Computed values

mullite-type Al4Bi2O9 | PET-OMAD-S (machine-learned potential) | average volume per atom: 11.9 Å³ per atom [measured: volume 11.90 Å³/atom (diffraction)]